| compound | symmetry | system | functional | result | measured |
|---|---|---|---|---|---|
| aluminum antimonide | F$\bar{4}$3m | +0.8% biaxial strain in the (110) plane | PET-OMat-S (machine-learned potential) | mean phonon thermal conductivity κ$_{ph}$ at a temperature of 300 K 38.75 W/m·K; average lattice thermal conductivity of the isotopically pure crystal at room temperature 40.05 W/m·K | unstrained AlSb (zincblende, F-43m): thermal conductivity 0.56 W/(cm K), or 56 W/(m K) (polycrystal, 300 K, large grain) |
| zinc aluminum telluride | P$\bar{4}$2m | - | r2SCAN | mean phonon thermal conductivity κ$_{ph}$ at a temperature of 300 K 7.821 W/m·K; lattice thermal conductivity κ$_{⊥}$ (normal to c) at room temperature 8.605 W/m·K; c-axis κ$_{lat}$ at room temperature 6.252 W/m·K; average lattice thermal conductivity of the isotopically pure crystal at room temperature 8.154 W/m·K | - |
| aluminum niobate | I$\bar{4}$m2 | +2% biaxial strain in the (001) plane | PET-OMat-S (machine-learned potential) | mean phonon thermal conductivity κ$_{ph}$ at a temperature of 300 K 6.910 W/m·K; lattice thermal conductivity κ$_{⊥}$ (normal to c) at room temperature 7.826 W/m·K; c-axis κ$_{lat}$ at room temperature 5.077 W/m·K; average lattice thermal conductivity of the isotopically pure crystal at room temperature 6.912 W/m·K | unstrained AlNbO4 (C2/m): thermal conductivity 2 W/(m K) (polycrystal, 90.6% dense, 298 K, laser flash with DSC heat capacity) |
| MgZnO2 | P-4m2 | +1% biaxial strain in the (001) plane | PET-OMat-S (machine-learned potential) | mean phonon thermal conductivity κ$_{ph}$ at a temperature of 300 K 28.46 W/m·K; lattice thermal conductivity κ$_{⊥}$ (normal to c) at room temperature 32.68 W/m·K; c-axis κ$_{lat}$ at room temperature 20.03 W/m·K; average lattice thermal conductivity of the isotopically pure crystal at room temperature 30.30 W/m·K | - |
| ordered SrTe$_{0.25}$S$_{0.75}$ | Pm$\bar{3}$m | - | r2SCAN | mean phonon thermal conductivity κ$_{ph}$ at a temperature of 300 K 4.688 W/m·K; average lattice thermal conductivity of the isotopically pure crystal at room temperature 4.730 W/m·K | - |
| Al$_{3}$B$_{4}$N$_{7}$ | R3m | at 5 GPa | PET-OMat-S (machine-learned potential) | mean phonon thermal conductivity κ$_{ph}$ at a temperature of 300 K 55.85 W/m·K; lattice thermal conductivity κ$_{⊥}$ (normal to c) at room temperature 57.36 W/m·K; c-axis κ$_{lat}$ at room temperature 52.84 W/m·K; average lattice thermal conductivity of the isotopically pure crystal at room temperature 57.28 W/m·K | - |
| silicon diselenide | I$\bar{4}$2d | - | PET-OMat-S (machine-learned potential) | mean phonon thermal conductivity κ$_{ph}$ at a temperature of 300 K 4.896 W/m·K; lattice thermal conductivity κ$_{⊥}$ (normal to c) at room temperature 4.888 W/m·K; c-axis κ$_{lat}$ at room temperature 4.912 W/m·K; average lattice thermal conductivity of the isotopically pure crystal at room temperature 5.081 W/m·K | - |
| cadmium cyanamide | R$\bar{3}$m | - | PET-OMAD-S (machine-learned potential) | mean phonon thermal conductivity κ$_{ph}$ at a temperature of 300 K 4.868 W/m·K; lattice thermal conductivity κ$_{⊥}$ (normal to c) at room temperature 4.665 W/m·K; c-axis κ$_{lat}$ at room temperature 5.274 W/m·K; average lattice thermal conductivity of the isotopically pure crystal at room temperature 4.900 W/m·K | - |